Calculated properties

HSE run on BaTi5O11 (P21/c) finished: calculated Eg (direct) = 4.29 eV
r2SCAN+rVV10 run on ZnMoTi2 (P4/mmm, #123), (103) surface finished: electron work function = 4.26 eV
r²SCAN run on HgAg2GeSe4 (I-4, #82), (100) surface finished: surface energy per unit area = 0.30 J/m^2
r²SCAN run on Sc4SnN3 (P63/mmc), (10-10) surface finished: surface energy per unit area = 1.45 J/m^2
r²SCAN run on Cd6Ba2Ge3 (P-62m, #189) finished: ρ_calc = 6.84 g/cm3, decomposition energy (negative if stable) = 15 meV per atom, cohesive energy of the solid = 2.39 eV per atom, DOS at the Fermi level = 0.27 per eV per atom
r2SCAN+U run on MoPdO4 (P-1, #2) finished: magnetization M = 0.00 μ_B/atom
r²SCAN run on Sc3IrO (Cmcm) finished: spectral bandwidth of optical hyperbolicity = 0.00 eV, chroma C* = 10, lightness in CIE L*a*b* colour space = 72, red–green coordinate a* = 2, color coordinate b* = 10, minimum plasma energy over polarizations = 1.88 eV
r²SCAN run on Fe3Zr (R-3m, #166), (01-18) surface finished: surface energy per unit area = 2.32 J/m^2
r²SCAN run on AgRh2 (P-3m1, #164) finished: magnetization M = 0.00 μ_B/atom
r2SCAN+rVV10 run on Na7Cd2 (P-3m1), (10-13) surface finished: surface energy per unit area = 0.37 J/m^2
r²SCAN run on Zn2ZrGe2 (P-3m1, #164) finished: spectral bandwidth of optical hyperbolicity = 0.00 eV, chroma C* = 3, lightness in CIE L*a*b* colour space = 77, red–green coordinate a* = 1, color coordinate b* = -3, minimum plasma energy over polarizations = 3.14 eV
r2SCAN+rVV10 run on SnIn2ZnAs4 (I-42m, #121) finished: calculated Eg (direct) = 0.21 eV
HSE run on ordered In0.2Ga0.8As (Imm2, #44) finished: calculated bandgap = 1.08 eV [measured: In0.2Ga0.8As (alloy, F-43m): band gap 1.13 eV (film, 300 K, direct; epitaxial single crystal on (100) GaAs, n = 1e17-1e18 cm-3, electroreflectance)]
GGA-PBEsol run on InPd2Ca2 (C2/c, #15) finished: phonon contribution to the resistivity at room temperature along the best-conducting axis = 12.52 uOhm cm, resistivity anisotropy ρ_max/ρ_min = 2.43, electron-phonon resistivity at 77 K in the Ziman approximation = 3.86 uOhm cm, phonon-limited (1/ρ)(dρ/dT) at room temperature = 0.350 % per K, electron momentum relaxation time at room temperature (Drude model) = 27.6 fs, ħω_p (PBEsol) = 2.96 eV
r²SCAN run on Nb2Bi24O41 (P222, #16) finished: cell volume per atom = 16.5 A^3/atom
HSE run on GaZn2O2N (P63mc, #186) finished: calculated Eg (direct) = 2.46 eV, calculated energy gap including spin-orbit interaction = 2.45 eV, ρ_calc = 5.82 g/cm3, decomposition energy (negative if stable) = 4 meV per atom
r2SCANh run on ordered Mg0.25Zn0.75O (Cm, #8) finished: calculated bandgap = 2.74 eV [measured: Mg0.25Zn0.75O (alloy, wurtzite, P63mc): band gap 3.8 eV (film, 300 K, optical absorption)]
PBEsol+U, on the structure from r2SCAN+U, of the electrons alone, at long wavelengths run on Fe3P4O14 (P21/c, #14) finished: optical anisotropy Δn = 0.087, refractive index = 1.992
r²SCAN run on ordered Sc0.25Al0.75N (Amm2, #38), (010) surface finished: surface energy per unit area = 2.15 J/m^2
r²SCAN run on YCo6P4 (P-6m2) finished: bulk modulus K = 200 GPa
r2SCAN+U run on Nb8Fe3MnO24 (P2, #3) finished: wavenumber of the softest optical phonon = 69 cm^-1
r²SCAN run on Ba5Si8O21 (C2/c, #15) finished: ρ_calc = 3.88 g/cm3, decomposition energy (negative if stable) = 4 meV per atom, cohesive energy of the solid = 6.34 eV per atom [measured: Ba5Si8O21 (C2/c): density 3.93 g/cm³ (Eu-doped)]
r²SCAN run on AlCd2AgTe4 (I-42m, #121) finished: magnetization M = 0.00 μ_B/atom
the Boltzmann equation for a metal (on r2SCAN's electron-phonon coupling, with PBEsol's spin-orbit correction) run on Lu2C (R-3m) finished: electron mean free path λ at room temperature (r2SCAN, with any SOC correction) = 6.8 nm, resistivity due to phonon scattering at room temperature, calculated with the r2SCAN functional and any correction for spin-orbit interaction = 53.47 uOhm cm, electrical resistivity of a square nanowire 8 nm wide at room temperature (r2SCAN, with any SOC correction) = 59.4 uOhm cm, electron Drude lifetime τD at room temperature from r2SCAN, with spin–orbit correction if any = 23.2 fs, resistivity anisotropy ρ_max/ρ_min = 10.25, phonon contribution to the resistivity at room temperature along the best-conducting axis = 37.39 uOhm cm